DFT results

When magnesium metagermanate [P21/m, no. 11] (external pressure of 3 GPa) is calculated with HSE06+D3, the calculated band gap is 5.2 eV. Experimentally, MgGeO3 (Pbca) at ambient pressure has an optical gap of 5.68 eV (polycrystal, 295 K, diffuse reflectance).
When In2Ga3N5 [R3m] is calculated with DFT (r2SCAN), the hole effective mass m_h* harmonically averaged over directions is 0.286 m0.
When BaMg4GeSi2 [P4/mmm, no. 123] is calculated with DFT-PBEsol, the a-axis lattice constant is 4.590 Å, the c-axis lattice parameter is 8.553 Å, the calculated density is 3.348 g/cc and the avg. NN distance r_NN is 2.754 Å.
When Mg6Rh4ZnCdSi4 [Cm, no. 8] is calculated with SG4, the density of states within about 0.4 eV of the Fermi energy is 0.242 states/eV per atom.
We ran DFT (r2SCAN) on Ag2VPO6 [C2/m] and found that its calculated direct gap E_g,dir is 1.981 eV.
When Ti4InGaC2 [R-3m, no. 166] is calculated with DFT-PBEsol, the bulk modulus B is 142 GPa.
We ran rVV10 on C6H12N2PdS4 [P-1, no. 2] (external pressure of 6 GPa) and found that its V/N is 9 Å^3/atom.
We ran PET-OMat-S (machine-learned potential) on BeCaO2 [I-42d, no. 122] ((001) biaxial strain, ε = +1.5%) and found that its V/N is 11 Å^3/atom.
We ran DFT-PBEsol on MgScRhPt [P4/nmm, no. 129] (remark: doubtful) and found that its relative energy E_rel (reference: F-43m ordering) is -15.36 meV/atom.
When CsTlTcFCl5 [Imm2, no. 44] is calculated with SCAN+rVV10, the density of states within about 0.4 eV of the Fermi energy is 0.880 states/eV per atom.
We ran LMBJ on Ga4B3P7 [Imm2, no. 44] and found that its calculated direct gap E_g,dir is 1.545 eV.
When Pd3Mg7 [Im-3m, no. 229] is calculated with TM, the heat of formation is -0.3 eV per atom.
We ran hybrid DFT (HSE06) on TiPt2Al [P4/mmm, no. 123] ((001) plane strained biaxially by -3%, remaining dimensions unchanged) (remark: without LO-TO splitting) and found that its highest-frequency Γ mode without LO–TO splitting is 402 1/cm.
We ran HSE06+D3(BJ) on TaSn2Pt2Se10 [P-3m1, no. 164] (uniaxially strained by -0.8% along [1-100]) and found that its density of states within about 0.4 eV of the Fermi energy is 0.148 states/eV per atom, its strain-induced change in total energy is 0.527 meV/atom and its uniaxial stress (+ tensile, − compressive) is -0.994 GPa.
When Hg3Zn4Te7 [Cm, no. 8] is calculated with SevenNet-l3i5 (machine-learned potential) (remark: without LO-TO splitting), the highest-frequency Γ mode without LO–TO splitting is 170 1/cm.
We ran WC on NiAgPd2Au2 [P3m1, no. 156] (lattice parameters set to NiAgPd2In2 values) and found that its calculated band gap is 0.0 eV.
We ran CHGNet 0.3.0 (machine-learned potential) on platinum and found that its V/N is 16 Å^3/atom. Experimentally, it has a volume of 15.08 Å³/atom (diffraction).
We ran DFT (LDA) on VSn3S7Te [P3m1, no. 156] and found that its density of states within about 0.4 eV of the Fermi energy is 0.403 states/eV per atom, its spin polarisation near the Fermi level is 52.09 % and its maximum local spin moment is 1.171 μ_B.
We ran DFT (r2SCAN) on GaBr2I [C2/m] and found that its calculated band gap is 3.1 eV.
We ran PET-OMAD-S (machine-learned potential) on AlSb [R-3m] (at 6 GPa) and found that its V/N is 20 Å^3/atom. Experimentally, AlSb (F-43m) at ambient pressure has a volume of 28.86 Å³/atom (diffraction).
When Co5Pd2 [C2/m, no. 12] (lattice parameters set to Co5Ni2 values) is calculated with N12, the net magnetic moment μ is 1.2 Bohr magnetons per atom.
When TaNb3P8 [P1, no. 1] is calculated with DFT (r2SCAN), the a-axis lattice constant is 4.727 Å, the unit-cell edge length b is 6.586 Å, the c-axis lattice parameter is 6.831 Å, the calculated density is 6.111 g/cc, the avg. NN distance r_NN is 2.456 Å and the shortest bond length from Nb to its first coordination sphere is 2.576 Å.
When Rb2TeO2F4 [I4/m] (-0.75% uniaxial strain along [100]) is calculated with DFT (r2SCAN), the reflectance (589 nm) is 4.556 %, the 589 nm refractive index is 1.543, the extinction coefficient κ (λ = 589 nm) is 0.000, the 193 nm refractive index is 1.892 and the extinction coefficient κ (λ = 193 nm) is 0.130.
We ran mBEEF on Mg2Y3Tl [P-3m1, no. 164] and found that its heat of formation is -0.3 eV per atom.
We ran PET-OMat-S (machine-learned potential) on FeCo2Ga [Fm-3m, no. 225] ((001) biaxial strain, ε = +1.6%) and found that its strain-induced change in total energy is 3.948 meV/atom and its average in-plane stress (σ_xx + σ_yy)/2 (tensile > 0) is 3.419 GPa.
We ran hybrid DFT (HSE06) on Pt4AuNi5 [P4/mmm] (spins ferromagnetic) and found that its calculated band gap is 0.0 eV.
We ran DFT-PBEsol on Sn3Hg3S2Te4 [Pm, no. 6] and found that its V/N is 27 Å^3/atom.
When Pt4Mg3Al [I4/mmm, no. 139] is calculated with r²SCAN+SOC, the V/N is 15 Å^3/atom.
We ran DFT (r2SCAN) on bismuth orthoniobate [Cmc21, no. 36] ((001) biaxial strain, ε = -1.5%) and found that its hole effective mass m_h* harmonically averaged over directions is 1.600 m0, its strain-induced change in total energy is 5.321 meV/atom and its average in-plane stress (σ_xx + σ_yy)/2 (tensile > 0) is -3.812 GPa.
We ran DFT-PBEsol on Sc3Fe2Ru6Ni [R-3m, no. 166] (lattice parameters set to Sc3Fe2Co6Ni values) and found that its avg. NN distance r_NN is 2.457 Å and its ⟨d⟩ from the Ru site to its 7 NNs is 2.381 Å.
When C2H9N4O4As [Cc, no. 9] (lattice parameters set to C2H9N4O4P values) is calculated with HSE06+D3 (remark: doubtful), the hole effective mass m_h* harmonically averaged over directions is 4.054 m0.
When TaCo [Pnma] is calculated with PET-OMat-S (machine-learned potential), the V/N is 14 Å^3/atom.